[PET-OMat-S (machine-learned potential)] RbCdSbBr3Cl3 in P1: formation enthalpy = -1.26 eV/atom
[r2SCAN meta-GGA] BeAg2SnSe4 (beryllium silver tin selenide) in I-42m: formation enthalpy = -0.41 eV/atom
[DFT (PBEsol)] intermetallic RhPt3 in Pm-3m: formation enthalpy = -0.01 eV/atom
[HSE06+D3(BJ)] SiGeBi2Te6 in P31m: formation enthalpy = -0.18 eV/atom
[DFT (PBEsol)] Ba4In4AsP3 in Pm: formation enthalpy = -0.80 eV/atom
[DFT (PBEsol)] Cu2CoGeO5 in C2/m (remark: doubtful): formation enthalpy = -0.93 eV/atom
[HSE06 hybrid DFT] SrO3 (strontium oxide) in Aea2: formation enthalpy = -1.38 eV/atom
[r2SCAN+SOC] intermetallic BaPd2Ga in P63/mmc: formation enthalpy = -0.71 eV/atom
[DFT (PBEsol)] MgCrF6 (magnesium chromium fluoride) in P312: formation enthalpy = -2.84 eV/atom
[DFT (PBEsol)] B2 PtAl: formation enthalpy = -0.92 eV/atom; vs observed: PtAl (P213): formation enthalpy = -47.95 kcal/mol (298 K)
[rVV10] Bi3SbP4S4 in P1: formation enthalpy = -0.12 eV/atom
[HSE06 hybrid DFT] ordered Ta0.5Nb2.5In in I4/mmm: formation enthalpy = -0.09 eV/atom
[DFT-LDA] Ta4Ir5 in I4/mmm (remark: doubtful: it includes the strain energy of another functional's geometry): formation enthalpy = -0.58 eV/atom
[DFT (PBEsol)] intermetallic Pt5Ni7 in C2/m: formation enthalpy = -0.04 eV/atom
[r2SCAN+D3(BJ)] ZrSeHI in R3m, sheet, 1 layer: formation enthalpy = -1.16 eV/atom
[HSE06 hybrid DFT] K2NaNbSe4 (potassium sodium niobium selenide) in I-42m: formation enthalpy = -1.18 eV/atom
[r2SCAN+SOC] LuCuAs2 (lutetium copper arsenide) in P4/nmm (remark: doubtful: it includes the strain energy of another functional's geometry): formation enthalpy = -0.86 eV/atom
[DFT (PBEsol)] intermetallic Ir3RhAl4 in I4/mmm: formation enthalpy = -0.97 eV/atom
[HSE06+D3(BJ)] Cu2MoBr6 (copper molybdenum bromide) in R-3, ultrathin sheet, 1L (remark: doubtful: it includes the strain energy of another functional's geometry): formation enthalpy = -0.57 eV/atom
[DFT (PBEsol)] CaZn3PS2Cl in Immm: formation enthalpy = -0.73 eV/atom
[DFT (PBEsol)] intermetallic HfZrIr2Sn2 in Pmn21: formation enthalpy = -0.60 eV/atom
[HSE06 hybrid DFT] intermetallic TiTaWAl in F-43m (remark: doubtful: it includes the strain energy of another functional's geometry): formation enthalpy = -0.23 eV/atom
[r2SCAN+SOC] ordered Ta0.5Nb0.5C in R3m (remark: doubtful: it includes the strain energy of another functional's geometry): formation enthalpy = -0.67 eV/atom
[rMS-RPBEl] intermetallic SrLaGa2 in P21/m (remark: doubtful: it includes the strain energy of another functional's geometry): formation enthalpy = -0.51 eV/atom
[r2SCAN meta-GGA] PtSi (platinum silicide) in I4/mcm: formation enthalpy = -0.60 eV/atom; vs observed: PtSi (Pnma): formation enthalpy = -120 kJ/mol (298.15 K)
[MS0] Ca2Pb2Te3S in I4/mmm: formation enthalpy = -1.11 eV/atom
[DFT (PBEsol)] HfZrW2C4 (hafnium zirconium tungsten carbide) in C2/m: formation enthalpy = -0.51 eV/atom
[r2SCAN meta-GGA] ordered Cd0.5Zn0.5S in Pmn21: formation enthalpy = -0.89 eV/atom
[DFT-LDA] Zr4Ta2Si5 in C2/m (remark: doubtful: it includes the strain energy of another functional's geometry): formation enthalpy = -0.40 eV/atom
[DFT (PBEsol)] Ga6AlBN4As4 in P1 (remark: doubtful: it relaxed to a cell whose proportions differ from the given one's by over 8%): formation enthalpy = -0.20 eV/atom
[BLYP] intermetallic Au2SnBi in P-6m2 (remark: doubtful: it includes the strain energy of another functional's geometry): formation enthalpy = -0.04 eV/atom
[r2SCAN meta-GGA] Y2Ag2ZrTiS8 in C2/m: formation enthalpy = -1.61 eV/atom